Calculated properties

At the PBEsol level, KInO₂ [P3̄m1] shows a computed VBM–CBM gap of 2.30 eV.

At the B1WC level, ordered Ga₀.₂₅Al₀.₇₅As₀.₇₅Sb₀.₂₅ [P3m1] (biaxially strained by -1.2% in the (0001) plane) shows a volume of 23.6 A^3/atom.

At the r²SCAN+rVV10 level, Mn3Si [Fm-3m] shows a computed VBM–CBM gap of 0.00 eV. Experiment gives it a band gap of 0 eV (a metal, no gap).

At the MACE-MPA-0 (machine-learned potential) level, SnHg2ZnTe4 [Pmm2] shows a volume of 37.7 A^3/atom.